Computed values

When antifluorite K<sub>2</sub>IrBr<sub>6</sub> is calculated with r2SCAN, the V/N is 30 Å^3/atom.

We ran r2SCAN on CrB<sub>2</sub> [R-3m] (+2.4% (10-10) biaxial strain) and found that its V/N is 8 Å^3/atom. Experimentally, unstrained CrB2 (P6/mmm) has a volume of 7.82 Å³/atom (diffraction).

We ran HSE06+D3 on CH<sub>3</sub>F<sub>2</sub>NOS [P-1] (+1% (100) biaxial strain) and found that its V/N is 12 Å^3/atom.

We ran PET-OMat-S (machine-learned potential) on Sc<sub>5</sub>Bi<sub>4</sub>S [I4/mmm] and found that its V/N is 26 Å^3/atom.

We ran GFN1-xTB (tight binding) on In<sub>3</sub>PAs<sub>2</sub> [Pm] (Pm site ordering, fraction of unlike pairs = 44%) and found that its V/N is 28 Å^3/atom.

When C<sub>12</sub>H<sub>4</sub>Br<sub>4</sub>O<sub>2</sub> [P2<sub>1</sub>/c] (P = 2 GPa) is calculated with rVV10, the V/N is 13 Å^3/atom. Experiment gives C12H4Br4O2 (P21/c) at ambient pressure a volume of 14.55 Å³/atom (100 K, diffraction).

We ran PBEsol on NiPtAg<sub>4</sub>Cu<sub>10</sub> [Pm] (uniaxially strained by +1.5% along [001]) and found that its V/N is 13 Å^3/atom.

When BiAs<sub>7</sub>S<sub>12</sub> [Pm] is calculated with rVV10, the V/N is 23 Å^3/atom.

When IrAuS<sub>4</sub> [P2/m] (+0.75% (001) biaxial strain) is calculated with HSE06, the V/N is 19 Å^3/atom.

When CaPt<sub>4</sub>O<sub>8</sub> [R-3m] is calculated with PBEsol, the V/N is 14 Å^3/atom.

When Nb4ZnC2As [P-6m2] is calculated with r2SCAN, the V/N is 14 Å^3/atom.

When ordered Mg<sub>0.2</sub>Hg<sub>0.8</sub>Se<sub>0.4</sub>Te<sub>0.6</sub> [I-4m2] is calculated with SevenNet-l3i5 (machine-learned potential), the V/N is 34 Å^3/atom.

When Bi<sub>2</sub>AsSeCl [I-4m2] (P = 1 GPa) is calculated with PBEsol, the V/N is 26 Å^3/atom.

When LiLuPtGe [F-43m] is calculated with MACE-MPA-0 (machine-learned potential), the V/N is 17 Å^3/atom.

When Rh<sub>2</sub>ZnPdBi<sub>8</sub> [I4/mmm] is calculated with PET-OMat-S (machine-learned potential), the V/N is 27 Å^3/atom.

We ran PBEsol on Ta7W [Cmmm] (+1% uniaxial strain along [100]) and found that its V/N is 17 Å^3/atom.

We ran PBEsol+D3 on CsNa2As [Fm-3m] and found that its V/N is 28 Å^3/atom.

We ran PBEsol on HfTi5Sn4 [P4/m] (+1.5% biaxial strain in the (001) plane) and found that its V/N is 20 Å^3/atom.

We ran r²SCAN+D4 on C16H15 [P-1] (at 1 GPa) (remark: doubtful: the cell isn't fully relaxed) and found that its V/N is 8 Å^3/atom.

We ran OFR2 on Ta<sub>6</sub>Mo [I4/mmm] and found that its V/N is 17 Å^3/atom.

When Cd<sub>2</sub>Hg<sub>4</sub>S<sub>3</sub>Se<sub>3</sub> [P3m1] (+3.6% (0001) biaxial strain) is calculated with r2SCAN, the V/N is 29 Å^3/atom.

We ran r²SCAN+rVV10 on GeCl3F3Si [C2/m] and found that its V/N is 23 Å^3/atom.

We ran MACE-MPA-0 (machine-learned potential) on ZrNbC<sub>2</sub> [P-6m2] (P = 5 GPa) and found that its V/N is 12 Å^3/atom.

When PtHg<sub>8</sub> [I4/mmm] is calculated with r2SCAN, the V/N is 22 Å^3/atom.